Task: estimate the DFT (r2SCAN) result for O3-sodium cobalt oxide [R-3m, rhombohedral] (ε_[1-100] = +1.6%, uniaxial).
Answer: atomic volume 9 Å³ per atom

Task: estimate the DFT-PBEsol result for Au2Pb [Fd-3m, cubic] (under biaxial strain of +0.8% in the (001) plane) (remark: doubtful: the k-mesh, or the interpolation on it, may be too coarse).
Answer: atomic volume 21 Å³ per atom
Experimentally, unstrained Au2Pb (Fd-3m) has a volume of 20.75 Å³/atom (diffraction).

Task: estimate the DFT (r2SCAN) result for TiW [Cmmm, orthorhombic].
Answer: atomic volume 16 Å³ per atom

Task: estimate the DFT-PBEsol result for CdHgSSe [P3m1].
Answer: atomic volume 27 Å³ per atom

Q: What does DFT (r2SCAN) give for LaMnO3 [Pnma]?
A: The atomic volume is 12 Å³ per atom.
Experimentally, LaMnO3 (Pnma) has a volume of 12.24 Å³/atom (diffraction).

Task: estimate the PET-OMat-S (machine-learned potential) result for MnNiP [P-62m, hexagonal].
Answer: atomic volume 11 Å³ per atom

Task: estimate the DFT-PBE result for GeHf5N8 [I-4, tetragonal].
Answer: atomic volume 15 Å³ per atom

Task: estimate the DFT-PBEsol result for MnP-type palladium monogermanide.
Answer: atomic volume 16 Å³ per atom
When it is measured, the volume is 15.75 Å³/atom (diffraction).

Q: What does MACE-MPA-0+D3(BJ) (machine-learned potential) give for rubidium chloride [P63/mmc, hexagonal]?
A: The atomic volume is 44 Å³ per atom.
Experiment gives RbCl (Fm-3m) a volume of 35.63 Å³/atom (diffraction).

Q: What does rev-vdW-DF2 give for TaWS4 [P-6m2, hexagonal]?
A: The atomic volume is 19 Å³ per atom.

Task: estimate the PET-OMat-S (machine-learned potential) result for In2BN3 [P3m1, trigonal].
Answer: atomic volume 13 Å³ per atom

Task: estimate the DFT (r2SCAN) result for orthorhombic PVO4 [Cmcm, orthorhombic] (under biaxial strain of -0.75% in the (001) plane).
Answer: atomic volume 11 Å³ per atom
Experiment gives unstrained PVO4 (Cmcm) a volume of 10.65 Å³/atom (diffraction).

Task: estimate the PET-OMAD-S (machine-learned potential) result for TaNbN2 [P-6m2, hexagonal] (under biaxial strain of +2% in the (0001) plane).
Answer: atomic volume 11 Å³ per atom

Q: What does GFN1-xTB (tight binding) give for fluorite-type nickel disilicide (under biaxial strain of +2% in the (111) plane)?
A: The atomic volume is 15 Å³ per atom.
When unstrained NiSi2 (Fm-3m) is measured, the volume is 13.17 Å³/atom (diffraction).

Task: estimate the DFT-PBE result for Mg4SnSiO8 [P2/m, monoclinic].
Answer: atomic volume 10 Å³ per atom

Q: What does GFN1-xTB (tight binding) give for TaW3S7Se [P3m1, trigonal] (under biaxial strain of -1.5% in the (0001) plane)?
A: The atomic volume is 17 Å³ per atom.